First-principles data

Q: What does GGA-PBEsol give for V_Sn× in Ag6InSn (space group P4/mmm, No. 123) (32-atom cell)?
A: The mean radial shift ⟨Δr⟩ of the defect's first neighbours (negative if inward) is -0.052 angstrom and the maximum host-atom displacement is 0.107 angstrom.

Q: What does PET-OMat-S (machine-learned potential) give for a (110) slab of RuNiAl2 (space group P4/mmm, No. 123) (10.5 Å film)?
A: The surface energy γ is 1.88 J/m^2.

Q: What does LDA give for ordered Cd0.5Mg0.5Al0.5Ga1.5O4 (space group R3m, No. 160)?
A: The enthalpy of mixing ΔH_mix from the F-43m end members CdMgGa4O8 and CdMgAl4O8 is 3.612 meV atom⁻¹.

Task: estimate the WC result for V_O× (next to 2 Ti) in ordered PbZr0.5Ti0.5O3 (space group Amm2, No. 38) (30-atom cell, from the pure elements) (remark: doubtful: it includes the strain energy of another functional's geometry).
Answer: E_form 4.93 eV

Task: estimate the r²SCAN result for ordered Hf0.5Ti0.5O2 (space group Pmmm, No. 47).
Answer: enthalpy of formation -3.58 eV per atom
When HfTiO4 (orthorhombic alpha-PbO2 type, disordered, Pbcn) is measured, the formation enthalpy is -2034 kJ/mol (powder, 298 K, oxide-melt solution calorimetry with tabulated oxide enthalpies).

Q: What does GGA-PBE give for a (010) slab of Ta3CN2 (space group Ama2, No. 40) (13.6 Å film)?
A: The mean nearest-neighbour distance is 2.065 angstrom, the separation of the film's two opposite outermost atomic planes is 12.64 angstrom and the smallest interatomic separation is 1.960 angstrom.

Q: What does PBE+D3(BJ) give for a sheet of 1T-HfSe2 (space group P-3m1) (4 layers)?
A: The mean nearest-neighbour distance is 2.668 angstrom, the distance between the outermost atomic planes is 21.41 angstrom and the avg. interlayer spacing is 6.080 angstrom.

Q: What does GGA-PBEsol give for Al_Sn in rutile SnO2 (1 in 8)?
A: The substitution energy is -1.15 eV.

Task: estimate the GGA-PBEsol result for Cr_Nb× (site 2 of 2) in CrNb3S6 (space group P6322, No. 182) (40-atom cell, from the pure elements).
Answer: E_form 2.12 eV

Q: What does r²SCAN give for Sb_Mo in ordered W0.5Mo0.5S2 (space group P-6m2, No. 187) (1 in 4) (remark: doubtful)?
A: The net spin magnetic moment per cell is 0.172 μB and the largest local magnetic moment (spin contribution) is 0.043 μB.

Q: What does SevenNet-0 (machine-learned potential) give for a (100) slab of ordered Mg0.6Zn0.4O (space group C2/m, No. 12) (8.7 Å film)?
A: The surface energy γ is 2.30 J/m^2.

Task: estimate the rev-vdW-DF2 result for AlB2-type HfB2.
Answer: volume per atom 9.9 Å^3/atom
When HfB2 (P6/mmm) is measured, the volume is 9.90 Å³/atom (diffraction).